Computed values

Crystal, Space group, System, Functional, Remark, Average volume per atom [Å^3/atom], measured
BiCl3, P63/m, -, WC, doubtful: it relaxed to a cell whose proportions differ from the given one's by over 8%, 25, BiCl3 (Pna21): volume = 27.58 Å³/atom (diffraction)
orthorhombic perovskite YScO3, -, +3% biaxial strain in the (001) plane, MACE-MPA-0 (machine-learned potential), -, 13, -
ordered In0.25Sc0.75N, I4/mmm, -, PET-OMAD-S (machine-learned potential), -, 12, -
CrGa4, C2/m, +1% biaxial strain in the (001) plane, PET-OMat-S (machine-learned potential), doubtful: it relaxed to a cell whose proportions differ from the given one's by over 8%, 15, -
O6 Pb2 Ti1 Zr1, Pmm2, +1% biaxial strain in the (001) plane, r2SCAN meta-GGA, -, 14, -
Au4 Bi1 In1, R3, -3% uniaxial strain along [0001], PET-MAD-S 1.6 (machine-learned potential), -, 21, -
TaNb2P3, I4/mmm, at 12 GPa, DFT (PBEsol), -, 15, -
Ba2 Bi1 O6 Ta1, R-3, +3% biaxial strain in the (10-10) plane, CHGNet 0.3.0 (machine-learned potential), -, 17, -
Bi2 Fe1 O6 Sc1, R3, -, DFT (PBE), -, 14, -
Ge1 O3 Sr1, R32, at 10 GPa, rigid-ion Morse (force field), -, 12, "Ge1 O3 Sr1 (C2/c) at ambient pressure: volume = 15.91 Å³/atom (293 K, diffraction)"
Ge1 Se1, P6_3mc, -, DFT-LDA, -, 27, Ge1 Se1 (Pnma): volume = 22.91 Å³/atom (diffraction)
As1 O7 Sb1 Si1, P6_3, -, PET-MAD-S 1.6 (machine-learned potential), -, 14, -
La1 N4 Y3, Cmmm, +1% biaxial strain in the (001) plane, DFT (PBEsol), -, 15, -
ordered Ga0.75Al0.25As, Amm2, at 4 GPa, PET-OMat-S (machine-learned potential), -, 22, -
isoferroplatinum (FePt3), -, -, DFT-LDA, not the ground state, 14, volume = 14.42 Å³/atom (diffraction)
Ge3 Pb1, C2/m, -, DFT (PBEsol), -, 27, -
Li2BaSrF6, P4/mmm, -, DFT (PBEsol), -, 12, -
Hf1 O8 Ti1 Zr2, I-4, +3% uniaxial strain along [001], PET-OMat-S (machine-learned potential), -, 11, -
ordered Si0.25Ge0.75, P3m1, +1% biaxial strain in the (0001) plane, DFT (PBEsol), -, 22, -
B1 LaS, -, +2% biaxial strain in the (001) plane, DFT (PBE), -, 26, unstrained LaS (Fm-3m): volume = 24.24 Å³/atom (diffraction)
Sb1 Se3 Sr1, R-3, -, PBE+D3(BJ), -, 32, -
Cd1 Hg1 Te5 Zn3, Cm, +1% uniaxial strain along [001], PET-OMat-S (machine-learned potential), -, 32, -
H2 O3 Se1, P1, -, rev-vdW-DF2, -, 11, -
Cs1 F5 Pd2, Imma, -, DFT (PBE), -, 18, volume = 17.03 Å³/atom (diffraction)
CuPt-ordered Ga2PAs, R3m, -, DFT (PBEsol), -, 21, -
epsilon-TaN, P-62m, -1% biaxial strain in the (0001) plane, revTPSS, -, 11, unstrained TaN (P-62m): volume = 11.34 Å³/atom (diffraction)
51R-SiC, R3m, +1.5% uniaxial strain along [0001], Tersoff (force field), -, 10, "unstrained SiC (51-layer polytype, R3m): volume = 10.34 Å³/atom (diffraction)"
ordered Al0.75In0.25P, Amm2, -, AM05, -, 22, -
Ge2 Sn1 Te3, P-3m1, -, PET-OMat-S (machine-learned potential), -, 29, -
As1 Ga1 In1 Sb1, C2/m, at 6 GPa, DFT (PBEsol), -, 21, -
N2 Nb1 Ti1, P4/mmm, +2.4% biaxial strain in the (110) plane, DFT-LDA, -, 10, -
O1 Sn1, Pmn2_1, -, PET-MAD-S 1.6+D3(BJ) (machine-learned potential), -, 19, "O1 Sn1 (P4/nmm): volume = 18.13 Å³/atom (296 K, diffraction)"